r²SCAN predicts that BeMg₄SSe₄ in R3m has a low-frequency dielectric constant of 7.4. Experiment gives unstrained Ga2O3 (β, C2/m) a thermal conductivity of 20 W/(m K). r²SCAN predicts that beta-Ga₂O₃ in C2/m ([100] axis strained uniaxially by -2.4%) has a mean κ_lat (T = 300 K) of 17.12 W/(m·K) and a lattice thermal conductivity (κ_xx + κ_yy + κ_zz)/3 at room temperature with one isotope per element of 17.29 W/(m·K). PET-OMat-S (machine-learned potential) gives Cd₄Zn₄S₇Se in P3m1 a mean atomic volume of 23.5 Å³/atom. HSE06 predicts that In5AlP4As2 in P3m1 (+2.4% biaxial strain in the (0001) plane) has a mean atomic volume of 26.6 Å³/atom. HISS predicts that Mg₄Mn₄Si₃Ge in I4mm (uniaxially strained by +1.5% along [110], zero transverse strain) (remark: not the ground state) has a magnetic moment per atom of 1.44 Bohr magnetons per atom. SCAN predicts that Ni₂PdSn in I4/mmm (same cell size and shape as Ni₂AuSn) has an electronic DOS in a window of about ±0.4 eV centered on the Fermi energy of 0.790 states/eV per atom. PBEsol predicts that CaPdAuGa₂ in I-4m2 has a lowest optical phonon frequency at Γ (imaginary shown as negative) of 51.76 cm-1. HSE06 gives Ru2CuNi in P4mm (on the lattice of Ru2PtNi) an electronic DOS in a window of about ±0.2 eV centered on the Fermi energy of 0.863 states/eV per atom and an avg. Fermi velocity v_F of 4.488 10⁵ m/s. MACE-MPA-0 (machine-learned potential) gives HfRu2Ge in Fm-3m a mean atomic volume of 15.1 Å³/atom. LDA predicts that AgCuCl6 in P312 (remark: without LO-TO splitting) has a highest optical phonon frequency at Γ of 278 cm-1. PET-OMat-S (machine-learned potential) predicts that SrHfPdAs2 in I-4m2 has a mean atomic volume of 23.2 Å³/atom. HSE06 gives Ba₂Ag₂Al in Immm a Debye temperature Θ_D from the average sound velocity of 158.2 K. PBEsol gives KCaScF₆ in P-6 a compression modulus of 86 GPa. r²SCAN predicts that YZnAsO in P4/nmm has a mean atomic volume of 17.2 Å³/atom. PET-MAD-S 1.6 (machine-learned potential) predicts that Sn₅S₃Se₂ in R-3m (same cell size and shape as Pb₅S₃Se₂) has a lowest optical phonon frequency at Γ (imaginary shown as negative) of -95.95 cm-1. Measurements on Hf2InC (P63/mmc) find a resistivity of 20 μΩ cm (polycrystal, 295 K). PBEsol predicts that Hf₂InC in R3m has a resistivity ρ at 300 K of 12.3 micro-ohm cm. PBEsol+DMFT gives Ge₂RuNbO₆ in R3 a calculated band-gap energy of 0.00 eV. PET-MAD-S 1.6 (machine-learned potential) predicts that Ge7S2SeTe4 in R3m has a mean atomic volume of 25.4 Å³/atom. r²SCAN gives NaSrTlCl₆ in P312 a lowest optical phonon frequency at Γ (imaginary shown as negative) of 17.01 cm-1, an average electronic part of the relative permittivity of 2.921 and a zero-frequency electronic refractive index (directional average) of 1.709. MACE-MPA-0 (machine-learned potential) predicts that HfIn₃N₄ in Pm-3m (ε_biax = +0.8% in the (110) plane) has a mean atomic volume of 13.0 Å³/atom. HSE06 gives W₂TiB₂ in P4/mbm a lowest optical phonon frequency at Γ (imaginary shown as negative) of 143.3 cm-1. PBEsol predicts that Cu2HgSnS4 in I-42m (-1.5% biaxial strain in the (001) plane) has an E_strained − E_unstrained of 2.145 meV/atom and an average in-plane stress (tensile positive) of -1.106 GPa. MS0 gives In₃GaTe₂S₂ in Cm an electron effective mass of 0.21 m0. HSE06 predicts that Ga₂AlPSb₂ in P3m1 (same cell size and shape as Ga₂AlPAs₂) has a calculated minimum direct band gap of 1.080 eV.